{"formula": "CaBiAsO6", "sg": "P312", "case": "(11-20)-plane biaxial strain: +0.5%", "xc": "PBEsol", "static permittivity": 12.4}
{"formula": "GeSiC2", "sg": "R3m", "xc": "PBEsol", "remark": "doubtful: two programs disagree under PBEsol", "lattice thermal conductivity across the c axis at 300 K [W/(m K)]": 203.3}
{"formula": "Cu2GaAsSe4", "sg": "I-42m", "xc": "r2SCAN", "remark": "without LO-TO splitting", "top optical phonon [cm-1]": 229}
{"formula": "Pb3SrO4", "sg": "Pm-3m", "xc": "PBEsol", "shear modulus (Hill average) [GPa]": 43.69, "Young's modulus (Hill average) [GPa]": 114.3, "elastic constant C11 [GPa]": 180.8, "elastic constant C12 [GPa]": 58.05, "elastic constant C44 [GPa]": 34.71, "Poisson's ratio (Hill average)": 0.308}
{"formula": "Li2ZnBr4", "sg": "P-42m", "xc": "LDA", "static permittivity": 5.2}
{"formula": "LiHfRhSn", "sg": "F-43m", "xc": "PBEsol+DMFT", "largest lasting moment of a d shell in the paramagnet [μB]": 0.035, "largest instantaneous moment of a d shell [μB]": 1.185}
{"formula": "Ir2Rh2Cu", "sg": "Cm", "xc": "LDA", "density of states within about 0.4 eV of the Fermi level [states/eV per atom]": 1.017}
{"formula": "gray tin (Sn)", "case": "2 GPa", "xc": "MS-B86bl", "volume [Å³/atom]": 34.1, "experiment": "Sn (Fd-3m) at ambient pressure: volume = 34.19 Å³/atom (diffraction)"}
{"formula": "BaPd2P4", "sg": "I4/mmm", "xc": "r2SCAN", "volume [Å³/atom]": 20.0}
{"formula": "Cs2AuCl", "sg": "Cmcm", "case": "(001)-plane biaxial strain: -1.2%", "xc": "BEEF-vdW", "remark": "doubtful: it relaxed to a cell whose proportions differ from the given one's by over 8%", "energy relative to the unstrained cell [meV/atom]": 0.819, "mean in-plane stress, positive in tension [GPa]": -0.187}
{"formula": "CdMgSe2", "sg": "P4/mmm", "case": "in the unit cell of CdMgS2", "xc": "LDA", "lowest optical phonon at the zone centre (negative if imaginary) [cm⁻¹]": 35.74}
{"formula": "BaPtInSn2", "sg": "Imm2", "xc": "r2SCAN", "energy of formation [eV/atom]": -0.73}
{"formula": "Sr4PbTeSe4", "sg": "I4/m", "xc": "SevenNet-l3i5 (machine-learned potential)", "elastic constant C44 [GPa]": 12.99, "highest zone-centre vibration of the computed cell [cm⁻¹]": 135.0, "energy of mixing from Sr4PbSe5 and Sr4PbTe5 in the I4/m structure [meV/atom]": 7.673, "Poisson's ratio (Hill average)": 0.282, "longitudinal speed of sound in a polycrystal [km/s]": 3.474, "transverse speed of sound in a polycrystal [km/s]": 1.915}
{"formula": "wurtzite GaP", "sg": "P63mc", "case": "-1.5% biaxial strain in the (10-10) plane", "xc": "LDA", "energy relative to the unstrained cell [meV/atom]": 5.606, "mean in-plane stress, positive in tension [GPa]": -3.093}
{"formula": "Sn3Si2Ge2C3", "sg": "Cm", "xc": "HSE06", "calculated band gap [eV]": 0.00}
{"formula": "ZnSe", "sg": "P3m1", "case": "in the unit cell of ZnS", "xc": "HSE06", "mean distance to the nearest neighbour [Å]": 2.349, "mean distance from the Se site to its 4 nearest neighbours [Å]": 2.349}